laffittite (AgHgAsS3), -1% (001) biaxial strain | HSE06@PBE | calculated Eg^dir 2.214 eV; vs observed: unstrained AgHgAsS3 (Cc): band gap 1.9 eV (powder)
MgZnO2 (Pmn21), +1% biaxial strain in the (001) plane | HSE06@PBE | calculated Eg^dir 3.660 eV; vs observed: MgZnO2 (alloy, P63mc): band gap 4.5 eV (film)